Computed values

crystal, symmetry, functional, volume [Å³ per atom], experimental value
Ba4CaCu2F28V4, C2, r²SCAN+U, 14.1, -
Ag3GaSc4, P4/mmm, r2SCAN, 19.6, -
C10H7F2MnO2, P-1, r²SCAN+rVV10, 10.2, "volume 10.77 Å³/atom (113 K, diffraction)"
CmH2Br, R-3m, r²SCAN+rVV10, 16.5, -
CaAc2InN, P4/mmm, r²SCAN+rVV10, 28.3, -
BiCa3Pt8, R3m, r2SCAN, 18.8, -
Ba5Co4O21Y8, I4/m, r²SCAN+U, 14.2, -
AgCu5Zn6, Cmmm, r2SCAN, 13.0, -
PdZn2Zr, Cmcm, r2SCAN, 16.4, -
Au4CuGe3Sr2, P-4m2, r2SCAN, 21.0, -
Au5In2Ga2, C2/m, r2SCAN, 21.4, -
Ba6Mg23, Fm-3m, r2SCAN, 30.4, -
Ca8MgSr2, C2/m, r2SCAN, 43.2, -
Ca5Pd6Sn6, Im-3m, r2SCAN, 22.9, -
Ag2Br3Na, I4/mmm, r²SCAN+rVV10, 24.1, -
Mg4RhY, Pmma, r2SCAN, 22.0, -
Cu3FePd4, P4/mmm, r2SCAN, 13.4, -
InRuY4, F-43m, r2SCAN, 26.5, -
AgZr5, P4/mmm, r2SCAN, 22.2, -
CuF6NiSr, C2, r²SCAN+U, 14.0, -
Cs3PaSe4, Cmmm, r²SCAN+rVV10, 38.7, -
Ba8Ni3Si43, R32, r2SCAN, 20.3, -
NOPTh2, P3m1, r2SCAN, 19.4, -
BaPtZn3, Pm-3m, r2SCAN, 23.4, -
Cl4FeY4, C2/c, r²SCAN+rVV10, 25.5, -
CuIr2Sc4Zn, R-3m, r2SCAN, 17.0, -
AgBaSn2, Cmcm, r2SCAN, 29.9, -
CaIn2Ni2, C2/m, r2SCAN, 20.1, -
O6Tl6U, R-3, r2SCAN, 20.7, -
Ba4MgU3O12, C2/m, r²SCAN+U, 16.3, -
O12Te4V, P1, r2SCAN, 13.5, -
As2La4PTe, P2/m, r²SCAN+rVV10, 30.0, -